rock salt InN (Fm-3m, #225) by r2SCAN meta-GGA → bulk elastic modulus 186 GPa; vs expt.: bulk modulus = 170 GPa
ZnSiN₂ (R-3m, #166) by PET-OMAD-S+D3(BJ) (machine-learned potential) → bulk elastic modulus 265 GPa
V₃HfSi₄ (Pm, #6) by PET-OMat-S (machine-learned potential) → bulk elastic modulus 165 GPa
GaInS₃ (R32, #155) by r2SCAN meta-GGA → bulk elastic modulus 89 GPa
NbTi₂Hf₂N₅ (R3m, #160) by PET-OMat-S (machine-learned potential) → bulk elastic modulus 266 GPa
NiMo₃ (Pm-3m, #221) by MACE-MPA-0 (machine-learned potential) → bulk elastic modulus 254 GPa
Nb2BAs (P63/mmc) by MACE-MPA-0 (machine-learned potential) → bulk elastic modulus 203 GPa
AlYN₂ (P3m1, #156) by DFT (PBEsol) → bulk elastic modulus 138 GPa
Hg₆Nb (Fm-3m, #225) by PET-OMat-S (machine-learned potential) → bulk elastic modulus 52 GPa
Ti₂ZrNbO₈ (I-4m2, #119) by SevenNet-0 (machine-learned potential) → bulk elastic modulus 172 GPa
Zn₄PtFeMn₂ (Pmmm, #47) by PET-OMat-S (machine-learned potential) → bulk elastic modulus 118 GPa
WSe₃ (P6/mmm, #191) by PET-OMAD-S (machine-learned potential) → bulk elastic modulus 63 GPa